According to DFT-PBE, Cd2BiTaO6 (R-3) ((0001) in-plane biaxial strain of -3%) has a theoretical smallest direct gap of 2.102 eV.
According to GW (G₀W₀@PBEsol), SrCaPI (Pmm2) has a theoretical smallest direct gap of 2.102 eV.
Experiment gives In0.75Ga0.25P (P63mc) a band gap of 1.6 eV (nanostructure, 10 K, photoluminescence assigned to band-to-band emission). At the HSE06@PBE level, ordered In0.75Ga0.25P (P-43m) ((111) in-plane biaxial strain of -2.4%) shows a theoretical smallest direct gap of 1.435 eV.
At the PBE0@PBE level, a two-dimensional structure of Bi2Te2Se (+2.4% equibiaxial in-plane strain) shows a theoretical smallest direct gap of 2.135 eV.
At the PBEsol+SOC level, a two-dimensional structure of tungsten sulfoselenide (+2.25% uniaxial strain along the shortest lattice vector) shows a theoretical smallest direct gap of 1.244 eV.
In the lab, unstrained BaTiO3 (Pm-3m) shows a band gap of 3.41 eV (thermal gap from high-temperature equilibrium conductivity (above 600 C), conductivity minimum vs PO2). According to SCAN, cubic BaTiO3 (Pm-3m) (+2.4% biaxial strain in the (001) plane) has a theoretical smallest direct gap of 2.135 eV.
Measurements on SrTiO3 (Pm-3m) find a smallest direct gap of 3.75 eV (cubic perovskite, Γ-Γ). At the PBE0 level, cubic perovskite strontium titanate (Pm-3m starting model) shows a theoretical smallest direct gap of 4.404 eV.
At the DFT-HSE06 level, Hg2Zn4Se3Te3 (P3m1) shows a theoretical smallest direct gap of 0.279 eV.